Ge3Si3N8 (space group #5), under biaxial strain of +2% in the (010) plane by PBE0@PBE → calculated minimum direct energy gap 5.067 eV
TiSiO4 (space group #82) by PBEsol → calculated minimum direct energy gap 4.325 eV
TiSi2O6 (space group #5), -2.4% biaxial strain in (001), no Poisson relaxation by PBE0 → calculated minimum direct energy gap 6.984 eV
LiBiV4O12 (space group #2), 7.5 GPa by PBE0 → calculated minimum direct energy gap 3.091 eV
K2S3 (space group #36), under biaxial strain of -3% in the (001) plane by LDA → calculated minimum direct energy gap 1.207 eV
Mg2CdZnTe4 (space group Cm) by r2SCANh → calculated minimum direct energy gap 2.366 eV
BaPbTi2O6 (space group I4mm) by PBE → calculated minimum direct energy gap 2.128 eV
BaPI (space group #9), under biaxial strain of +2.4% in the (010) plane by GLLB-SC → calculated minimum direct energy gap 1.140 eV
NaLiClBr (space group #160) by GW (G0W0@PBE) → calculated minimum direct energy gap 7.000 eV
Li2ClBr (space group R-3m) by HSE06@PBE → calculated minimum direct energy gap 6.120 eV
NaNbO2S (space group #123) by HSE06 → calculated minimum direct energy gap 1.644 eV
gamma-Si3N4 (space group Fd-3m), -1.6% biaxial strain in the (001) plane by HSE06@PBE → calculated minimum direct energy gap 4.680 eV [experiment: unstrained Si3N4 (cubic spinel, Fd-3m): band gap = 4.8 eV (powder, soft X-ray absorption and emission spectroscopy)]